Calculated properties

We ran PBEsol on ScInSi$_2$O$_7$ (C2) (biaxially strained by -2% in the (001) plane) and found that its volume is 11.6 A^3/atom.

When LaGaB$_2$O$_6$ (R3) is calculated with HSE06, the computed lowest direct band-gap energy E$_{dir}$ is 5.490 eV.

We ran GFN1-xTB (tight binding) on a sheet of MoWS4 (+6% biaxial strain in its plane) and found that its lowest q = 0 optical phonon frequency ν$_{opt}$ (minus sign if imaginary) is 103.7 cm-1.

We ran PBEsol on perovskite KZnF3 (Pm-3m) (+1% uniaxial strain along [001]) and found that its volume is 13.4 A^3/atom. Experiment gives unstrained KZnF3 (Pm-3m) a volume of 13.29 Å³/atom (diffraction).

When a sheet of HfZrSe$_6$ is calculated with r2SCAN, the computed lowest direct band-gap energy E$_{dir}$ is 0.820 eV.

When Al$_2$NP (P3m1) (pressure: 15 GPa) is calculated with LDA (remark: without LO-TO splitting), the highest phonon wavenumber at q = 0 (without LO–TO splitting) is 727 cm-1.

We ran r2SCAN on RbAuSe (Cmcm) and found that its m$_h$* (harmonic average over directions) is 0.805 mₑ.

We ran r2SCAN+D3(BJ) on diamond (carbon) (biaxially strained by +1% in the (111) plane) (remark: without LO-TO splitting) and found that its highest phonon wavenumber at q = 0 (without LO–TO splitting) is 1327 cm-1. Experimentally, unstrained C (diamond, Fd-3m) has a highest zone-centre phonon of 1331 cm⁻¹ (Raman).

We ran PBEsol on Ta2TiVC4 (P2/m) (+2% biaxial strain in the (001) plane) and found that its mean density of states in a window of roughly ±0.2 eV centred on E$_F$ is 0.413 states/eV per atom, its E(ε) − E(0) is 15.34 meV atom⁻¹ and its mean in-plane stress (negative in compression) is 11.98 GPa.

When ScBP$_2$ (P$\bar{3}$m1) (uniaxial strain ε = -1.5% along [0001]) is calculated with PBE+D3(BJ), the volume is 13.7 A^3/atom.

When K$_2$Au$_4$CdS$_4$ (Ibam) (biaxially strained by +1.5% in the (010) plane) is calculated with PBE (remark: doubtful), the electron effective mass is 0.50 mₑ.

We ran rSCAN on GaPO4 (I-4) (+3.6% uniaxial strain along [110]) and found that its computed lowest direct band-gap energy E$_{dir}$ is 5.676 eV. Measurements on unstrained GaPO4 (P3121) find a band gap of 7.1 eV.